Calculated properties

formula & space group & theory & remark & computed band gap [eV] & experiment \\
\hline
CuTaO$_3$ & R$\bar{3}$c, No. 167 & r2SCANh & - & 1.7 & band gap = 2.23 eV (powder, diffuse reflectance) \\
Ba$_3$Tm$_2$Lu$_2$O$_9$ & R3, No. 146 & HSE06 & 4f levels left out & 5.1 & - \\
MnBeB$_3$ & Pmn2$_1$, No. 31 & r²SCAN & - & 0.0 & - \\
BeAl2SiP4 & I-4 & GW (G₀W₀@r2SCAN) & - & 2.3 & - \\
SiAs2S4 & C2 & DD-r2SCANH with spin-orbit coupling & - & 2.7 & - \\
α-NaN$_3$ & - & an optimally tuned hybrid & - & 7.7 & - \\
Sm$_2$Hf$_2$O$_7$ & Fd$\bar{3}$m, No. 227 & r²SCAN & 4f levels left out & 4.2 & - \\
BiInSe & Pnma, No. 62 & HSE06 & - & 1.0 & - \\
BaSi$_2$PN$_5$ & P2$_1$2$_1$2$_1$, No. 19 & HSE06 & - & 5.1 & - \\
Dy$_2$Ni$_9$Ga$_8$ & R$\bar{3}$m, No. 166 & r²SCAN & 4f levels left out & 0.0 & - \\
Cs$_4$In$_2$BiSb$_3$ & Cmcm, No. 63 & HSE06 & - & 1.1 & - \\
LiNi$_3$ & Pm$\bar{3}$m, No. 221 & r²SCAN & - & 0.0 & - \\
Nb$_2$FeCoSnSb & R3m, No. 160 & r2SCAN+rVV10 & - & 1.0 & - \\
MgAl$_2$SiF$_{12}$ & R$\bar{3}$, No. 148 & DD-RSH-CAM & - & 14.2 & - \\
Cs$_3$Rb$_6$Tl$_3$Re$_{12}$Te$_{29}$Se & R3, No. 146 & HSE06 & - & 1.6 & - \\
Hf2(O2)F6 & Cmmm & HSE06 & - & 4.4 & - \\
Ag$_2$Bi$_4$WO$_{10}$ & Pc, No. 7 & HSE06 & - & 2.3 & - \\
ZrSn$_2$Se$_4$ & R$\bar{3}$m, No. 166 & HSE06 & - & 0.0 & - \\
Cu$_2$Se & P2$_1$/c, No. 14 & HSE06 & - & 0.6 & Cu2Se (phase not stated): band gap = 1.4 eV \\
HgAsO$_3$ & P$\bar{3}$1m, No. 162 & TASK & - & 2.7 & - \\
MgZn2Se3 & Cc & r²SCAN & - & 2.3 & - \\
Cu$_3$In & Fm$\bar{3}$m, No. 225 & r2SCAN+rVV10 & - & 0.0 & - \\
Cu2CdSiS4 & Pmn21 & HSE06 & - & 2.3 & band gap = 2.45 eV (orthorhombic) \\
MgGe3P2 & I-4m2 & r²SCAN & - & 0.0 & - \\